crystal  symmetry  system  measured  functional  result
Fe13Ge3  Pm-3m, no. 221  -0.75% biaxial strain parallel to (001)  -  DFT-PBEsol  density of states within about 0.4 eV of the Fermi level 0.976 states/eV per atom; spin polarisation near the Fermi level -0.12 %; largest spin moment on one atom 2.482 μB; energy relative to the unstrained cell 0.605 meV/atom; mean in-plane stress, positive in tension -1.167 GPa
LuCrB4  Cmmm, no. 65  in the unit cell of ScCrB4  -  vdW-DF-cx  density of states within about 0.4 eV of the Fermi level 0.217 states/eV per atom
In4B3As7  R3m, no. 160  -  -  DFT-r2SCAN  density of states within about 0.4 eV of the Fermi level 0.064 states/eV per atom
Pd3Pt2Ni3  R3m, no. 160  FM ordering  -  DFT-r2SCAN  density of states within about 0.4 eV of the Fermi level 0.762 states/eV per atom; spin polarisation near the Fermi level -37.11 %; largest spin moment on one atom 1.077 μB
ScMn2B6  Immm, no. 71  FM ordering  -  DFT (LDA)  density of states within about 0.4 eV of the Fermi level 0.467 states/eV per atom; spin polarisation near the Fermi level 4.17 %; largest spin moment on one atom 0.436 μB
Y3ZnGa2  P4/mmm  -  -  MS-B86bl  density of states within about 0.4 eV of the Fermi level 0.562 states/eV per atom
V2Pd  Cmcm, no. 63  -  -  DFT-r2SCAN  density of states within about 0.4 eV of the Fermi level 1.002 states/eV per atom; energy relative to the Fmmm order 33.01 meV/atom
Mn3Hg3S4Te2  P3m1, no. 156  in the unit cell of Zn3Hg3S4Te2  -  DFT-PBEsol  density of states within about 0.4 eV of the Fermi level 0.332 states/eV per atom; spin polarisation near the Fermi level -58.01 %; largest spin moment on one atom 4.277 μB
Ti6P3Se4S2  C2/m, no. 12  in the unit cell of Hf6P3Se4S2  -  rev-vdW-DF2  density of states within about 0.4 eV of the Fermi level 0.510 states/eV per atom
Ca2ScIn9  I4/mmm, no. 139  in the unit cell of Ca2LaIn9  -  DFT-r2SCAN  density of states within about 0.4 eV of the Fermi level 0.502 states/eV per atom
PtNi  R-3m  no spin  -  LDA (VWN)  density of states within about 0.4 eV of the Fermi level 1.962 states/eV per atom
HfTaO4  C2/m  -  -  DFT-r2SCAN  density of states within about 0.4 eV of the Fermi level 0.249 states/eV per atom
Hf4CO  Imma  -  -  DFT-PBEsol  density of states within about 0.4 eV of the Fermi level 0.613 states/eV per atom; energy relative to the Cmmm structure 61.94 meV/atom
CuAuLi8  I4_1/a, no. 88  -  -  optPBE-vdW  density of states within about 0.4 eV of the Fermi level 0.372 states/eV per atom
D019 Fe3Ge  -  ↑↑↓↓ spin order  Fe3Ge (hexagonal kagome, Mn3Sn type, P63/mmc): ordered moment 2 μB (for Fe)  DFT-r2SCAN  density of states within about 0.4 eV of the Fermi level 0.683 states/eV per atom; largest spin moment on one atom 2.631 μB
TiNbC  P-3m1, no. 164  P-3m1 atomic arrangement with 12% mixed pairs  -  r²SCAN+rVV10  density of states within about 0.4 eV of the Fermi level 0.673 states/eV per atom